First-principles data

We ran MACE-MPA-0 (machine-learned potential) on Zn2Mn3Cr3C2 in P4mm and found that its ΔE_f is -0.01 eV/atom. When GaInSb2 in P3m1 (+4.5% shear strain between [11-20] and [1-100]) is calculated with HSE06 (remark: doubtful: it includes the strain energy of another functional's geometry), the strain energy is 4.567 meV/atom. We ran PBEsol on GaBiO3 in Pm-3m and found that its density is 9.488 g cm⁻³, its mean distance to the closest neighbouring atom is 2.086 Å, its lattice parameter a is 3.853 Å and its mean Bi-site bond distance (CN = 12) is 2.724 Å. We ran revPBE on MgBe3O4 in I-42m and found that its computed minimum direct energy gap is 5.669 eV. We ran r2SCAN on SnAgLi in P63/mmc (remark: doubtful: it includes the strain energy of another functional's geometry) and found that its ΔE_f is -0.21 eV/atom. When fcc Co is calculated with PBE, the lattice parameter a is 3.516 Å, the density is 9.006 g cm⁻³ and the mean distance to the closest neighbouring atom is 2.486 Å. As measured, it has a = 3.54 Å (fcc, 298 K) and a density of 8.8 g/cm³ (fcc, 298 K). When Ta2O5 in I4/mmm is calculated with HSE06@PBE, the computed E_g is 3.44 eV. When Ta2O5 (phase not stated) is measured, the band gap is 3.9 eV. When ZrHf2S6 in P-3m1 (-2.25% biaxial strain in the (0001) plane) is calculated with PBE+D3(BJ), the strain energy is 12.36 meV/atom and the direction-averaged in-plane stress σ_ip (positive for tension) is -4.122 GPa. We ran r2SCAN on Fe2Se3O9 in P63/m (-1.5% uniaxial strain along [0001]) (remark: not the ground state) and found that its mean atomic volume is 14.1 Å³ per atom. As measured, unstrained Fe2Se3O9 (P63/m) has a volume of 14.04 Å³/atom (293 K, diffraction). When AlPO4 in I-4 (-2.25% biaxial strain in the (001) plane) is calculated with r2SCAN, the electron effective mass m* is 0.55 m0. When FeLi2O2 in Immm is calculated with HSE06, the total magnetic moment per atom is 0.40 Bohr magnetons per atom. We ran HSE06@PBE on ZnMgSe2 in Cm (+2.4% uniaxial strain along [001]) and found that its computed E_g is 2.75 eV. When Ba2ScNbO6 in P4/mmm is calculated with r2SCAN, the mean atomic volume is 14.1 Å³ per atom. When thortveitite-type Lu2Si2O7 is calculated with MACE-MPA-0 (machine-learned potential), the mean atomic volume is 12.7 Å³ per atom. When Lu2Si2O7 (C2/m) is measured, the volume is 12.51 Å³/atom (293 K, diffraction). We ran LDA on TiO2(B) and found that its Voigt–Reuss–Hill shear modulus is 66.95 GPa and its isotropic Young's modulus in the Voigt–Reuss–Hill (VRH) scheme is 181.4 GPa. Experimentally, TiO2 (phase not stated) has a shear modulus of 111.5 GPa (ceramic, pore-free) and a Young's modulus of 287 GPa (single crystal). We ran r2SCAN on Al2GaInSe6 in Cm (+1.2% biaxial strain in the (001) plane) and found that its lattice parameter a is 17.03 Å, its lattice parameter b is 3.850 Å, its lattice constant c is 10.80 Å, its density is 4.092 g cm⁻³, its mean distance to the closest neighbouring atom is 2.431 Å and its smallest first-neighbour distance of selenium is 2.341 Å.